vdW-DF2 run on cadmium telluride (CdTe) finished: heat of formation = -0.45 eV atom⁻¹; vs observed: formation enthalpy -100 kJ/mol (β)
AM05 run on B2 TiFe finished: heat of formation = -0.44 eV atom⁻¹; vs observed: formation enthalpy -45 kJ/mol (298 K, solution calorimetry in liquid Al)
optB88-vdW run on zircon-type holmium orthovanadate finished: heat of formation = -3.31 eV atom⁻¹
HSEsol run on cubic elpasolite Cs2KMnF6 finished: heat of formation = -2.93 eV atom⁻¹
DFT-PBE run on Ba6SbB3S12 (space group P2_1/c, no. 14) finished: heat of formation = -1.43 eV atom⁻¹
PBE0 run on Th3P4-type La3S4 finished: heat of formation = -2.39 eV atom⁻¹; vs observed: formation enthalpy -401 kcal/mol (298 K)
DFT-PBEsol run on AuCu3-type YPt3 finished: heat of formation = -0.99 eV atom⁻¹; vs observed: formation enthalpy -347.6 kJ/mol, or -0.9007 eV/atom (direct synthesis calorimetry)
vdW-DF3-opt2 run on cubic antiperovskite MgNi3C finished: heat of formation = -0.15 eV atom⁻¹
HSEsol run on jadarite (NaLiHSiB3O8) finished: heat of formation = -2.51 eV atom⁻¹
r²SCAN+D3 run on Na3WO4Cl (space group P4/nmm, no. 129) finished: heat of formation = -2.31 eV atom⁻¹
HSE06+D3 run on LiN3 (space group C2/m) finished: heat of formation = -0.11 eV atom⁻¹; vs observed: formation enthalpy 10.8 kJ/mol (298 K)
DFT-HSE06 run on B2 RhGa finished: heat of formation = -0.90 eV atom⁻¹; vs observed: formation enthalpy -146 kJ/mol (give or take 0.024, by direct synthesis calorimetry)
MS2 run on Cs2Cd3Te4 (space group Ibam, no. 72) finished: heat of formation = -0.74 eV atom⁻¹
PET-OMat (a learned potential that was trained on PBE), at its own relaxed structure and not DFT's run on Cr5Si3 (space group I4/mcm) finished: heat of formation = -0.31 eV atom⁻¹; vs observed: formation enthalpy -64 kcal/mol (298 K)
HSEsol run on cubic perovskite rubidium manganese fluoride finished: heat of formation = -2.96 eV atom⁻¹
revPBE+D3 run on orthorhombic perovskite samarium orthoferrite finished: heat of formation = -2.37 eV atom⁻¹; vs observed: formation enthalpy -1367 kJ/mol (compiled experimental thermochemistry)